Mn<sub>2</sub>Ge [No. 194] / PBEsol+DMFT / largest long-lived d-shell local moment in the paramagnetic state: 2.662 Bohr magnetons / largest instantaneous d-shell magnetic moment: 3.035 Bohr magnetons
LaFe<sub>3</sub>O<sub>4</sub> [No. 223], at the lattice parameters of LaAg<sub>3</sub>O<sub>4</sub> / HSE06 / magnetic moment: 1.42 μB/atom
Cs<sub>2</sub>SnClBr<sub>5</sub> [No. 107] / PBEsol / m<sub>e</sub>*: 0.37 m_0
Pb2Cd2SnS5 [I4mm], +0.5% biaxial strain in the (110) plane / HSE06 / volume: 24.4 Å³/atom
Sc2SiSe [Cmcm] / SOGGA11 / DOS near E<sub>F</sub> (about ±0.2 eV): 0.547 states/eV per atom
Fe<sub>2</sub>IrRh<sub>3</sub>Pt<sub>3</sub> [No. 8], +0.5% isotropic strain within the (010) plane / PBEsol (remark: not the ground state) / a: 8.482 Å / cell parameter along the b axis: 3.800 Å / lattice parameter c: 8.076 Å / ρ: 16.07 g/cc / average nearest-neighbour interatomic distance: 2.651 Å / minimum distance from Rh to its nearest neighbors: 2.634 Å
SbB<sub>3</sub>P<sub>3</sub>As [No. 8], at the lattice parameters of AlB<sub>3</sub>P<sub>3</sub>As / PBEsol / DOS near E<sub>F</sub> (about ±0.2 eV): 0.185 states/eV per atom
PtSnMoSe<sub>6</sub> [No. 156] / MS-PBEl (remark: doubtful: it includes the strain energy of another functional's geometry) / formation energy: -0.26 eV per atom
Mg<sub>3</sub>CrO<sub>6</sub> [No. 146] / PBEsol / wavenumber of the lowest-lying optical phonon at the Brillouin zone centre (negative if imaginary): 169.0 cm^-1
Hf<sub>2</sub>GeSiO<sub>8</sub> [No. 82], +1% isotropic strain within the (001) plane / SCAN (remark: doubtful) / reciprocal of the direction-averaged inverse hole effective mass: 1.511 m_0
δ-NbNi<sub>3</sub> / PBEsol / formation energy: -0.33 eV per atom; vs lab value: formation enthalpy = -130 kJ/mol, or -0.33 eV per atom (give or take 0.049, by calorimetry)
Fe<sub>6</sub>GaIn [No. 123] / rMS-RPBEl / formation energy: -0.04 eV per atom
HfOI2 [R3m], at 1.5 GPa / r2SCAN+rVV10 / strong-absorption onset (α = 10 μm⁻¹): 2.965 eV / reflectance at 589 nm: 24.40 % / refractive index at 589 nm: 2.946 / k at 589 nm: 0.125 / refractive index at 193 nm: 2.083 / k at 193 nm: 1.326
C<sub>18</sub>H<sub>8</sub>N<sub>4</sub>Se<sub>2</sub> [No. 12], pressurized to 1 GPa / r2SCAN+D3(BJ) / DOS near E<sub>F</sub> (about ±0.4 eV): 0.146 states/eV per atom
Cd<sub>5</sub>Zn<sub>2</sub>S<sub>6</sub>Se [No. 160] / LDA / m<sub>e</sub>*: 0.12 m_0
β-Li<sub>3</sub>PO<sub>4</sub>, uniaxial [100] strain of -3% / PBEsol / total (electronic + ionic) dielectric constant: 5.4